How well do first-principles methods describe ScIr3B (Pm-3m)?

Volume: calculated: r²SCAN 13.96 Å³/atom; GGA-PBEsol 13.78 Å³/atom; GGA-PBE 14.21 Å³/atom; r2SCAN+rVV10 13.84 Å³/atom; revTPSS 13.79 Å³/atom | lab: 12.79 Å³/atom (diffraction)